Calculated properties

GGA-PBEsol gives TbYIn2Al4 (space group P4/mmm) (remark: without LO-TO splitting) a highest zone-center phonon frequency of 269 cm-1.

MACE-MPA-0+D3(BJ) (machine-learned potential) predicts that C3H7NO2Se (space group P2_12_12_1) (remark: without LO-TO splitting) has a highest zone-center phonon frequency of 3163 cm-1.

HSE06+D3(BJ) predicts that C8H8Fe2N8O4S2 (space group P-1) (at 0.5 GPa) (remark: doubtful: the cell isn't fully relaxed; without LO-TO splitting) has a highest zone-center phonon frequency of 3252 cm-1.

PET-OMAD-S (machine-learned potential) gives KAlSe2 (space group I-42d) (remark: without LO-TO splitting) a highest zone-center phonon frequency of 373 cm-1.

MACE-MPA-0 (machine-learned potential) gives the Mo-Co-Ir compound Mo4Co3Ir3 (space group P3m1) (remark: without LO-TO splitting) a highest zone-center phonon frequency of 233 cm-1.

SevenNet-l3i5 (machine-learned potential) predicts that the Hf-Fe-Rh compound Hf4Fe3Rh (space group Pmmm) (remark: without LO-TO splitting) has a highest zone-center phonon frequency of 188 cm-1.

PET-OMat-S (machine-learned potential) predicts that the Pu-Ru compound PuRu (space group Pm-3m) (+0.8% uniaxial strain parallel to [110]) (remark: without LO-TO splitting) has a highest zone-center phonon frequency of 118 cm-1.

PET-OMat-S (machine-learned potential) gives cadmium lanthanum sulfide (CdLa5S8) (space group I-4) (remark: without LO-TO splitting) a highest zone-center phonon frequency of 272 cm-1.

PET-OMat-S (machine-learned potential) gives the Co-Fe-Ni compound CoFe3Ni4 (space group P4/mmm) (remark: without LO-TO splitting) a highest zone-center phonon frequency of 281 cm-1.

PET-OMAD-S (machine-learned potential) gives Tl2GeClBr3 (space group Immm) (remark: without LO-TO splitting) a highest zone-center phonon frequency of 130 cm-1.

MACE-MPA-0 (machine-learned potential) predicts that Hf5Ga2C3 (space group R-3m) (remark: without LO-TO splitting) has a highest zone-center phonon frequency of 558 cm-1.

HSE predicts that aluminum tantalum carbide (Al2TaC2) (space group Immm) (remark: without LO-TO splitting) has a highest zone-center phonon frequency of 709 cm-1.

PET-OMat-S (machine-learned potential) gives molybdenum phosphide (MoP) (space group P6_3/mmc) (under biaxial strain of +1% in the (0001) plane) (remark: without LO-TO splitting) a highest zone-center phonon frequency of 432 cm-1. Experimentally, unstrained MoP (P-6m2) has a highest zone-centre phonon of 409 cm⁻¹ (single crystal, Raman at room temperature).

GGA-PBEsol predicts that Ba2MgS3 (space group P-3m1) (remark: without LO-TO splitting) has a highest zone-center phonon frequency of 290 cm-1.

rev-vdW-DF2 predicts that Mg2In2S3Te2 (space group P-3m1) (remark: without LO-TO splitting) has a highest zone-center phonon frequency of 370 cm-1.

MACE-MPA-0 (machine-learned potential) predicts that MnHgSSe (space group P3m1) (remark: not the ground state; without LO-TO splitting) has a highest zone-center phonon frequency of 259 cm-1.

MACE-MPA-0 (machine-learned potential) predicts that LiO2I (space group C2/c) (remark: without LO-TO splitting) has a highest zone-center phonon frequency of 532 cm-1.

PET-OMat-S (machine-learned potential) gives the Pd-Ni-Sn compound PdNi2Sn (space group P4/mmm) (remark: without LO-TO splitting) a highest zone-center phonon frequency of 236 cm-1.

PET-OMAD-S (machine-learned potential) gives the Zr-Ga-Cd compound ZrGaCd2 (space group I4/mmm) (remark: without LO-TO splitting) a highest zone-center phonon frequency of 200 cm-1.

GGA-PBEsol gives lithium strontium ruthenium oxide (LiSr2RuO6) (space group I4/m) (remark: doubtful; without LO-TO splitting) a highest zone-center phonon frequency of 735 cm-1.

SevenNet-l3i5 (machine-learned potential) gives the Ta-Nb-Fe compound TaNbFe (space group Fmmm) (remark: without LO-TO splitting) a highest zone-center phonon frequency of 211 cm-1.

PET-MAD-S 1.6 (machine-learned potential) predicts that ordered Mg0.5Cd0.5S (space group P3m1) (at the lattice parameters of MgZnS2) (remark: without LO-TO splitting) has a highest zone-center phonon frequency of 404 cm-1.

r²SCAN gives strontium tin sulfide (SrSnS2) (space group R-3m) (remark: without LO-TO splitting) a highest zone-center phonon frequency of 243 cm-1.

Stillinger-Weber (force field) gives Cd2Zn3S3Se2 (space group R3m) (remark: without LO-TO splitting) a highest zone-center phonon frequency of 431 cm-1.